Computed values

SevenNet-0 (machine-learned potential) run on InGaSb2 (space group P3m1) (remark: without LO-TO splitting) finished: highest Γ-point phonon frequency = 171 cm-1
PBEsol run on manganese selenide (space group P6₃/mmc), at p = 8 GPa (remark: not the ground state; without LO-TO splitting) finished: highest Γ-point phonon frequency = 241 cm-1
rSCAN run on RePb₂LiO₆ (space group Fm3̄m) (remark: doubtful; without LO-TO splitting) finished: highest Γ-point phonon frequency = 833 cm-1
PET-OMat-S (machine-learned potential) run on L10 PdNi (space group P4/mmm) (remark: without LO-TO splitting) finished: highest Γ-point phonon frequency = 239 cm-1
MACE-MPA-0 (machine-learned potential) run on Fe₂BiScO₆ (space group R3) (remark: without LO-TO splitting) finished: highest Γ-point phonon frequency = 569 cm-1
MACE-MPA-0 (machine-learned potential) run on Cu₃MgO₄ (space group P3m1) (remark: without LO-TO splitting) finished: highest Γ-point phonon frequency = 536 cm-1
PBEsol run on LiTaO3 (space group R-3c), -1.5% uniaxial strain along [1-100] (remark: without LO-TO splitting) finished: highest Γ-point phonon frequency = 908 cm-1
PBEsol run on PbSrSe₂ (space group R3̄m) (remark: without LO-TO splitting) finished: highest Γ-point phonon frequency = 146 cm-1
PBEsol run on AlY₂ScO₆ (space group R3), same cell size and shape as ScIn₂AlO₆ (remark: without LO-TO splitting) finished: highest Γ-point phonon frequency = 703 cm-1
PET-OMAD-S (machine-learned potential) run on cubic BaSnO3 (space group Pm-3m), -1.2% biaxial strain in the (110) plane (remark: without LO-TO splitting) finished: highest Γ-point phonon frequency = 654 cm-1 [experimental value: BaSnO3 (cubic perovskite, Pm-3m): highest zone-centre phonon = 723 cm⁻¹ (single crystal, LO3 mode, flux-grown, far-IR spectroscopy)]
MACE-MPA-0 (machine-learned potential) run on RuTiCa₂O₆ (space group P4/mmm) (remark: without LO-TO splitting) finished: highest Γ-point phonon frequency = 730 cm-1
PBE run on CuAuCl₂ (space group P4/mmm) (remark: without LO-TO splitting) finished: highest Γ-point phonon frequency = 417 cm-1
GFN1-xTB (tight binding) run on WMoS₄ (space group P6̄m2) (remark: doubtful: it relaxed to a cell whose proportions differ from the given one's by over 8%; without LO-TO splitting) finished: highest Γ-point phonon frequency = 445 cm-1
PBEsol run on 2H-SiC (space group P63mc), -0.5% uniaxial strain along [0001] (remark: without LO-TO splitting) finished: highest Γ-point phonon frequency = 833 cm-1 [experimental value: unstrained SiC (3-layer polytype, F-43m): highest zone-centre phonon = 795 cm⁻¹ (Raman)]
PET-OMAD-S+D3(BJ) (machine-learned potential) run on In₄Te₂SeS (space group Cm) (remark: without LO-TO splitting) finished: highest Γ-point phonon frequency = 276 cm-1
rev-vdW-DF2 run on zinc metastannate (space group R3m) (remark: without LO-TO splitting) finished: highest Γ-point phonon frequency = 559 cm-1
revPBE run on scandium nitride (space group P6₃mc), same cell size and shape as InN (remark: without LO-TO splitting) finished: highest Γ-point phonon frequency = 485 cm-1 [experimental value: ScN (Fm-3m): highest zone-centre phonon = 340.7 cm⁻¹ (film, spectroscopic ellipsometry)]
SevenNet-l3i5 (machine-learned potential) run on Bi₄NiCr₃ (space group P3̄m1) (remark: without LO-TO splitting) finished: highest Γ-point phonon frequency = 182 cm-1
MEAM (force field) run on ZrGa2-type Al₂Ti, -1.2% [100] uniaxial strain (remark: without LO-TO splitting) finished: highest Γ-point phonon frequency = 379 cm-1
PET-OMAD-S (machine-learned potential) run on W₃TeO₁₂ (space group Amm2) (remark: without LO-TO splitting) finished: highest Γ-point phonon frequency = 1035 cm-1
PBE run on LaScO3 (space group I4/mcm) (remark: without LO-TO splitting) finished: highest Γ-point phonon frequency = 718 cm-1
SevenNet-0 (machine-learned potential) run on CuNa₂Si₂O₆ (space group P2₁/c) (remark: without LO-TO splitting) finished: highest Γ-point phonon frequency = 988 cm-1
PBEsol run on cadmium telluride, -0.5% [111] uniaxial strain (remark: without LO-TO splitting) finished: highest Γ-point phonon frequency = 142 cm-1 [experimental value: unstrained CdTe (F-43m): highest zone-centre phonon = 141 cm⁻¹ (Raman scattering)]
r2SCAN+D3(BJ)-ATM run on Hf₂LaKO₆ (space group P4/mmm), at p = 3 GPa (remark: without LO-TO splitting) finished: highest Γ-point phonon frequency = 809 cm-1